Simulation summary

TiSi3C4 (P3m1) | PET-OMAD-S (machine-learned potential) | mean atomic volume: 11.0 Å³/atom
TiZr₂HfO₈ (P4̄2m, #111) | PW91 | calculated bandgap: 3.43 eV
Al₂Sc₃N₅ (R3̄m, #166), -1.5% uniaxial deformation along [0001], cell otherwise fixed | PBEsol | energy relative to the unstrained structure: 3.755 meV per atom | uniaxial stress σ (positive in tension): -7.722 GPa
AlGaIn₂As₄ (Cm, #8), shear strain of +3% between the [100] and [010] directions | PBE | energy relative to the unstrained structure: 1.824 meV per atom | σ_shear: 0.734 GPa
SnSSe, 2D form, under an in-plane biaxial strain of +1.5% | PBE (remark: doubtful) | ionization energy: 6.23 eV
HgIr₄Mn₂Ge (R3̄m, #166), in the Mn₂Co₄HgGe lattice | LDA | D(E) averaged from about 0.2 eV below to about 0.2 eV above EF: 0.827 states/eV per atom | spin polarisation in the vicinity of the Fermi level: 13.40 % | largest single-site spin moment (m_max): 2.763 Bohr magnetons
Mn5Co4Pt (P4/mmm) | PBEsol | formation enthalpy: -0.02 eV/atom
tausonite (strontium titanate) | LDA | mean atomic volume: 11.5 Å³/atom; vs experiment: volume = 11.85 Å³/atom (diffraction)
WSi (Cmmm) | PBEsol | formation enthalpy: 0.12 eV/atom
TaBiBa₂O₆ (I4/m, #87) | PBEsol | calculated bandgap: 2.61 eV; vs experiment: TaBiBa2O6 (R-3): band gap = 3.2 eV (film, 40 nm, optical absorption)
InCsOS (Pmm2, #25) | TPSS | CBM effective mass: 0.32 mₑ
SiSn (P3m1) | GFN1-xTB (tight binding) | Hill shear modulus: 19.48 GPa | polycrystalline Young's modulus (Hill): 51.84 GPa | C11: 71.02 GPa | C12: 31.56 GPa | C13: 39.80 GPa | C33: 108.0 GPa
copper(II) fluoride, 2D form, in the AgF₂ lattice | LDA | D(E) averaged from about 0.4 eV below to about 0.4 eV above EF: 0.439 states/eV per atom | spin polarisation in the vicinity of the Fermi level: -18.40 % | largest single-site spin moment (m_max): 0.499 Bohr magnetons
Si5Ge3 (P-43m), -2.25% uniaxial strain along [110] | PBE (remark: without LO-TO splitting) | top zone-centre optical mode: 466 cm⁻¹
CuCo₂Nb (P3m1, #156) | PW91 (remark: doubtful: it includes the strain energy of another functional's geometry) | formation enthalpy: 0.24 eV/atom
ReMoW₂S₈ (P3m1, #156), -2.4% uniaxial strain parallel to [112̄0] | GFN1-xTB (tight binding) | calculated bandgap: 0.00 eV
ZnCd₂Te₃ (I4̄m2, #119) | Stillinger-Weber (force field) | mean atomic volume: 32.0 Å³/atom
ZnCdSi₂O₆ (R3, #146) | HSE06@PBE | calculated smallest direct gap: 4.901 eV
Be₂Li₂CTe (P4mm, #99), 20 GPa | PW91 | D(E) averaged from about 0.2 eV below to about 0.2 eV above EF: 0.191 states/eV per atom
V₂Se₅ (I4/mmm, #139), 2 GPa | PBE | D(E) averaged from about 0.2 eV below to about 0.2 eV above EF: 0.734 states/eV per atom
NbWC₂ (R3̄m, #166) | r2SCAN | D(E) averaged from about 0.2 eV below to about 0.2 eV above EF: 0.410 states/eV per atom | average Fermi velocity: 7.230 10⁵ m/s
Ge (Cmcm) | GFN1-xTB (tight binding) | Debye temperature ΘD from the average sound velocity: 264.8 K; vs experiment: Ge (3-layer polytype, Fd-3m): Debye temperature = 360 K (calorimetric, fitted where Cm = half of 3R)
w-BN (P63mc), -0.75% biaxial strain in the (0001) plane | non-SCC DFTB (tight binding) | CBM effective mass: 0.57 mₑ
W₃Ta₂ZrC₆ (Cm, #8), +1.6% uniaxial strain parallel to [010] | PET-OMat-S (machine-learned potential) | energy relative to the unstrained structure: 3.583 meV per atom | uniaxial stress σ (positive in tension): 6.260 GPa